VBaO₃ (space group C222₁) by r2SCAN+U → maximum local magnetic moment 0.81 Bohr magnetons, Js 0.18 T, min(E_non-FM) − EFM 7 meV per magnetic atom
NiMnAs (space group F-43m) by r2SCAN → maximum local magnetic moment 3.74 Bohr magnetons, Js 1.06 T, unsigned degree of spin polarisation at EF 81 %, min(E_non-FM) − EFM 189 meV per magnetic atom
bixbyite-type ferric oxide by r2SCAN+U → maximum local magnetic moment 3.97 Bohr magnetons, Js 0.00 T, min(E_non-FM) − EFM -126 meV per magnetic atom [measured: ordered moment = 4.02 μB (for Fe, 10 K, neutron powder diffraction); Fe2O3 (maghemite (γ), inverse spinel, Fd-3m): saturation magnetisation = 0.522 T]
ReZr₈ (space group P-6m2) by r2SCAN (remark: the magnetic order is undecided) → maximum local magnetic moment 0.26 Bohr magnetons, Js 0.04 T, unsigned degree of spin polarisation at EF 11 %, min(E_non-FM) − EFM 2 meV per magnetic atom
IrBa₆Sb (space group R3) by r2SCAN (remark: the magnetic order is undecided) → maximum local magnetic moment 0.06 Bohr magnetons, Js 0.04 T, unsigned degree of spin polarisation at EF 9 %
FeHfSb (space group F-43m) by r2SCAN → maximum local magnetic moment 1.52 Bohr magnetons, Js 0.20 T, unsigned degree of spin polarisation at EF 100 %, min(E_non-FM) − EFM 23 meV per magnetic atom
V₂LiKSi₄O₁₂ (space group C2/m) by r2SCAN+U → maximum local magnetic moment 1.46 Bohr magnetons, Js 0.00 T, min(E_non-FM) − EFM -25 meV per magnetic atom
Pt₂Cr (space group Immm) by r2SCAN → maximum local magnetic moment 2.93 Bohr magnetons, Js 0.00 T, unsigned degree of spin polarisation at EF 0.00 %, min(E_non-FM) − EFM -314 meV per magnetic atom